GGA-PBE predicts that orthorhombic GeO₄Sn (Cmmm) (+3% uniaxial strain parallel to [001]) (remark: without LO-TO splitting) has a highest optical phonon frequency at Γ of 726 cm⁻¹.

GGA-PBE gives AuIn (P4/mmm) (+1% uniaxial strain along [001]) (remark: without LO-TO splitting) a highest optical phonon frequency at Γ of 82 cm⁻¹.

GGA-PBE predicts that Sc2In2AlGaN6 (Pm) (-1% biaxial strain in the (010) plane) has a lattice parameter a of 5.482 Å, a cell length b of 3.196 Å, a lattice parameter c of 7.598 Å, a density ρ of 6.242 g/cm³, a ⟨dNN⟩ of 2.162 Å and a minimum first-shell distance around Sc of 2.162 Å.

HSE06@PBE predicts that antifluorite Li2Te (Fm-3m) (at 1 GPa) has a calculated E_gap of 3.09 eV.

Experimentally, NSc (Fm-3m) has a bulk modulus of 221 GPa (powder, synchrotron XRD in a diamond anvil cell to 53.9 GPa). GGA-PBE gives zincblende NSc a compression modulus of 140 GPa.

GGA-PBEsol predicts that rhombohedral InN₅Sc₄ (R3̄m) (ε_biax = -0.8% in the (0001) plane) has a strain energy of 2.225 meV atom⁻¹ and an average in-plane stress (σxx + σyy)/2 (tensile > 0) of -3.882 GPa.

r²SCAN predicts that InAu7O4 (C2/m) (remark: without LO-TO splitting) has a highest optical phonon frequency at Γ of 581 cm⁻¹.

GGA-PBE predicts that tetragonal HgMnTe₂ (P4̄m2) (ε_biax = -0.75% in the (001) plane) has a largest atomic spin magnetic moment of 4.085 μB, a strain energy of 0.438 meV atom⁻¹ and an average in-plane stress (σxx + σyy)/2 (tensile > 0) of -0.266 GPa.

EAM (force field) predicts that L12 Pd₃Ti has a polycrystalline longitudinal sound velocity of 4.401 km/s, a transverse acoustic velocity vT in polycrystalline form of 1.871 km/s and a Debye temperature from elastic constants of 251.4 K.

rVV10 gives trigonal Ge₂In₂O₅ (P3̄m1) a calculated lowest direct bandgap of 0.386 eV.

PBE+D3(BJ) gives Zn5Se3Te2 (Imm2) (+1% uniaxial strain along [001]) a volume per atom of 25.1 Å3/atom.

Experiment gives unstrained CSi (6H, P63mc) a band gap of 2.9 eV (298 K). LAK predicts that 27R-CSi (biaxially strained by +3% in the (0001) plane, cell otherwise fixed) has a calculated E_gap of 2.69 eV.

In the lab, CdS (P63mc) shows a volume of 25.12 Å³/atom (diffraction). r2SCAN+SOC gives wurtzite CdS (P63mc) a volume per atom of 25.4 Å3/atom.

When Bi2Se3 (hexagonal, R-3m) is measured, the density is 7.5 g/cm³ (298 K). PBE+D3(BJ) predicts that Bi2Se3 (C2/c) has a density ρ of 7.838 g/cm³, a ⟨dNN⟩ of 2.796 Å, a lattice parameter a of 10.69 Å, a cell length b of 7.463 Å, a lattice parameter c of 7.337 Å and an angle β between the conventional lattice vectors a and c of 108.6 degrees.

GGA-PBE gives Ba2Bi2O2Se3 (C2/m) (-1.5% uniaxial strain along [010]) (remark: doubtful: the result may have an error that comes from the set-up or the analysis) a conduction-band effective mass of 0.35 m₀.

PBE+D3(BJ) gives BiSbSeTe2 (P21/m) (-1.2% uniaxial strain along [100]) a lattice parameter a of 7.268 Å, a cell length b of 4.257 Å, a lattice parameter c of 10.17 Å, a density ρ of 7.209 g/cm³, a ⟨dNN⟩ of 2.985 Å and a minimum first-shell distance around Te of 2.944 Å.